Simulation summary

LuTe (F-43m) by PET-OMat-S (machine-learned potential) → ΔE relative to the B1 phase 405.9 meV atom⁻¹
rhombohedral Ga₂LuAlO₆ (No. 146), under uniaxial strain of +2% in the [0001] direction by DFT-PBE → unit cell dimension a 5.166 Å, c lattice constant 13.85 Å, crystallographic density Dx 6.805 g/cm3, nearest-neighbor distance averaged over all atoms 1.961 Å, shortest center-to-vertex distance in the Lu coordination polyhedron 2.152 Å, longest Lu bond length in the first coordination shell 2.340 Å
monoclinic Si₅Ge₇ (No. 8), under 1 GPa pressure by HSE06@PBE → calculated bandgap 0.78 eV
rhombohedral ScBi₂FeO₆ (No. 146) by PET-OMat-S (machine-learned potential) → volume per atom 13.5 A^3/atom
galena (lead sulphide), under uniaxial strain of -1.2% in the [001] direction by revPBE (remark: doubtful: the differences between the cells may be largely numerical noise or rounding; without LO-TO splitting) → highest-frequency Γ mode without LO–TO splitting 76 cm^-1 [measured: unstrained PbS (Fm-3m): highest zone-centre phonon 65 cm⁻¹ (at 300 K)]
Fe₂AlB₂ MAB phase, biaxially strained by +0.8% in the (001) plane by DFT-PBE → density of electronic states g(E) within roughly 0.2 eV on either side of the Fermi level 0.411 states/eV per atom, near-EF spin polarization -8.76 %, largest on-site spin moment 1.337 μ_B, E_strain 1.644 meV atom⁻¹, mean in-plane stress (negative in compression) 3.440 GPa [measured: unstrained Fe2AlB2 (orthorhombic Fe2AlB2 type, Cmmm): ordered moment 1.4 μB (for Fe, neutron powder diffraction)]
trigonal ordered Ge₀.₇₅Si₀.₂₅ (No. 156), under uniaxial strain of -0.5% in the [0001] direction by DFT (LDA) (remark: without LO-TO splitting) → highest-frequency Γ mode without LO–TO splitting 404 cm^-1
Lu3ZrTe4 (Pm-3m) by DFT-PBE → density of electronic states g(E) within roughly 0.2 eV on either side of the Fermi level 0.841 states/eV per atom